Computed values

crystal, space group, case, functional, remark, result, expt.
Ba3In5, "P63/mmc, No. 194", "neutral Vac_Ba center (14-fold site), 32-atom cell", r2SCAN+SOC, -, "near-Fermi-level density of states (DOS, window half-width ≈ 0.4 eV) 0.508 states/eV per atom", -
MnFe2PtNi2, "Pm, No. 6", "Li_Ni center (next to 6 Fe, 2 Mn, 3 Ni and 1 Pt), 25% Li", optB88-vdW, -, "near-Fermi-level density of states (DOS, window half-width ≈ 0.4 eV) 0.913 states/eV per atom; spin polarisation near the Fermi level -23.24 %; maximum local spin moment 3.185 μ_B", -
Ru3Rh, "Imm2, No. 44", -, r2SCAN, -, lattice constant a 2.703 angstrom; b 8.550 angstrom; c-axis lattice parameter 4.686 angstrom; crystallographic density Dx 12.46 g/cm3; average distance from each atom to its closest neighbor 2.635 angstrom; smallest interatomic separation 2.633 angstrom, -
LuAgTe2, "P-3m1, No. 164", -, PBEsol, -, ΔEf -0.8 eV atom⁻¹, -
Sc3FeC4(010) surface, "Immm, No. 71", 6.5 Å film, PBEsol+DMFT, -, long-time d-shell moment in the paramagnet (maximum over sites) 1.197 μ_B; max. instantaneous d moment 2.102 μ_B; mass enhancement factor 1.718, -
Ti6NbMoC4, "R3m, No. 160", "Pb_Ti center (site 1 of 2), 1 in 12", HSE06, -, "near-Fermi-level density of states (DOS, window half-width ≈ 0.4 eV) 0.464 states/eV per atom", -
Y4ScSe4, "I4/m, No. 87", "Lu_Y center, 1 in 16", r2SCAN, -, substitution energy 0.4 eV, -
Cu2C3S3, "P-1, No. 2", "Ir_Cu center (site 1 of 3), 1 in 8", HSE06, "doubtful: the cells may be in different spin or electronic states, so their differences needn't come from the stated change", "near-Fermi-level density of states (DOS, window half-width ≈ 0.4 eV) 0.127 states/eV per atom", -
Pd2AuIn2(100) surface, "P4/mbm, No. 127", 11.1 Å film, r2SCAN, -, "near-Fermi-level density of states (DOS, window half-width ≈ 0.2 eV) 0.345 states/eV per atom", -
IrPt2PdSi4, "Pm, No. 6", "Ge_Si center (site 4 of 4), 25% Ge", r2SCAN, -, "near-Fermi-level density of states (DOS, window half-width ≈ 0.4 eV) 0.230 states/eV per atom", -
CaRh4P3, "P4/mmm, No. 123", "neutral Vac_P center (8-fold site), 32-atom cell, from the pure elements", SCAN+rVV10, doubtful: it includes the strain energy of another functional's geometry, defect formation energy 3.4 eV, -
Y2H2ClI3, "P3m1, No. 156", "neutral Vac_Y center (site 1 of 2), 32-atom cell", HSE06+D3(BJ), -, calculated largest energy gap near the Fermi level 3.301 eV; calculated energy separation between the highest filled and lowest empty states 0.000 eV; maximum local spin moment 0.124 μ_B, -
In5Al3As8, Cm, "neutral As vacancy (site 5 of 8), 32-atom cell", LDA, -, calculated energy separation between the highest filled and lowest empty states 0.000 eV, -
NbW2Mo5, I4/mmm, "neutral Mo vacancy (next to 2 Mo, 2 Nb and 4 W), 32-atom cell, from the pure elements", PET-OMAD-S (machine-learned potential), -, defect formation energy 3.3 eV, -
Ag3ZnIn3(0001) surface, "P63/mmc, No. 194", 4.5 Å film, r2SCAN+D3(BJ)-ATM, -, γ_surf 0.9 J/m^2, -
NaH3O2, "Pbca, No. 61", "free-standing 2D crystal, 1 layer", rVV10, -, ionization potential 5.8 eV, -
Ge6SSeTe4, Pm, -, r2SCAN, -, calculated largest energy gap near the Fermi level 0.312 eV; calculated energy separation between the highest filled and lowest empty states 0.312 eV, -
SrRh4Si3, "P4/mmm, No. 123", -, r2SCAN, -, lattice constant a 4.051 angstrom; c-axis lattice parameter 8.093 angstrom, -
SrRh2Sn2, I4/mmm, "(100) surface, 8.8 Å film", r2SCAN, -, "near-Fermi-level density of states (DOS, window half-width ≈ 0.2 eV) 0.483 states/eV per atom", -
silica, "P212121, No. 19", "Li_Si center (site 1 of 2), 1 in 8", PBEsol, -, net spin magnetic moment per cell 3 μ_B; maximum local spin moment 0.611 μ_B, -
lutetium pyrosilicate, "P21/m, No. 11", "neutral Vac_O center (site 5 of 5), 44-atom cell", HISS, -, calculated largest energy gap near the Fermi level 5.368 eV; calculated energy separation between the highest filled and lowest empty states 5.368 eV, "undoped Lu2Si2O7 (C2/m): optical gap 7.15 eV (10 K, exciton peak in synchrotron VUV luminescence excitation)"
ZrP2O6F2, -, "neutral Vac_P center in a sheet, 33-atom cell", HISS, doubtful, CBM depth below vacuum 4.6 eV, -
Cs2K2OsO4, C2/m, "(010) surface, 12.8 Å film", PBEsol, -, γ_surf 0.4 J/m^2, -
ZrBrCl, "R3m, No. 160", "free-standing 2D crystal, 3 layers", rVV10, -, cleavage energy Ecl 0.4 J/m^2, -